First-principles data

Ga4TeSe2S (P3m1) | PBE0@PBE | calculated Eg (direct) 1.974 eV
hieratite (K2SiF6), biaxial ε∥ = +1%, (001) plane | B3LYP | calculated Eg (direct) 9.500 eV [experiment: unstrained K2SiF6 (Fm-3m): optical gap 9.6 eV (powder, 7.3 K, exciton peak in synchrotron VUV luminescence excitation spectrum)]
beta-Sn3N4 (P63/m), +2% uniaxial strain along [0001] | PBE0 | calculated Eg (direct) 2.049 eV [experiment: unstrained Sn3N4 (Fd-3m): band gap 1.6 eV (powder, soft X-ray absorption and emission spectroscopy)]
Cd2Hg2Cl3I5 (Pmm2) | HSE06@PBE | calculated Eg (direct) 2.109 eV
2H-InAs | HSE06 | calculated Eg (direct) 0.399 eV [experiment: InAs (wurtzite, P63mc): band gap 0.44 eV (nanostructure, 300 K, polarized photocurrent spectroscopy)]
SiGe (P21) | PBEsol | calculated Eg (direct) 0.486 eV
Al6PAs3Sb2 (P3m1), P = 4 GPa | optB88-vdW | calculated Eg (direct) 0.556 eV
Sr2TiSnO6 (strontium titanium tin oxide) (Fm-3m) | HSE06 | calculated Eg (direct) 4.688 eV
GaAlAsSb (P3m1) | HSE06 | calculated Eg (direct) 0.845 eV
NaLaTi2O6 (sodium lanthanum titanium oxide) (I-42m), -2.25% uniaxial deformation along [001], cell otherwise fixed | WC | calculated Eg (direct) 2.127 eV
ScIn2BN4 (P3m1) | GW (G₀W₀@PBE) | calculated Eg (direct) 1.272 eV
MgGeI4, atomically thin sheet, constrained to the CdGeI4 lattice | GLLB-SC | calculated Eg (direct) 3.925 eV
2H-SiC, wurtzite input cell | GW (G₀W₀@PBE) | calculated Eg (direct) 4.931 eV [experiment: SiC (cubic, F-43m): smallest direct gap 6.0 eV (300 K)]
InScAl2O6 (indium scandium aluminum oxide) (Imm2) | HSE06 | calculated Eg (direct) 4.124 eV
rhombohedral BiFeO3 (R3c) | HSEsol | calculated Eg (direct) 3.116 eV | largest local magnetic moment (spin contribution) 4.100 μB [experiment: ordered moment 3.75 μB (R3c, for Fe)]
ordered Mg0.5Zn0.5O (P3m1), P = 4 GPa | HSE06@PBE | calculated Eg (direct) 3.692 eV [experiment: Mg0.5Zn0.5O (alloy, P63mc): band gap 4.5 eV (film)]
CsScPBr (R3m) | HSE06 | calculated Eg (direct) 2.706 eV
Ge2N2O (Cmc2_1), P = 4 GPa | HSE06@PBE | calculated Eg (direct) 4.713 eV
GaBNP (Pmm2) | r2SCAN+rVV10 (remark: doubtful: the gap is so narrow that the bands may be crossed or inverted) | calculated Eg (direct) 0.059 eV
zinc-blende CuBr | PBEsol+D3(BJ) | calculated Eg (direct) 0.938 eV [experiment: band gap 3.08 eV]
ordered W0.25Mo0.75Te2 (P-6m2), uniaxial strain ∥ [11-20]: -1% | rVV10 | calculated Eg (direct) 0.886 eV
TiSiC2 (R3m) | GW (G₀W₀@PBE) | calculated Eg (direct) 1.915 eV
Mg2CdZnO4 (magnesium cadmium zinc oxide) (C2/m), biaxial ε∥ = -1%, (100) plane | HSE06+D3(BJ)-ATM | calculated Eg (direct) 3.070 eV
Li2NbBiO6 (lithium niobium bismuth oxide) (R-3), uniaxial strain ∥ [0001]: +1.5% | PBEsol | calculated Eg (direct) 1.702 eV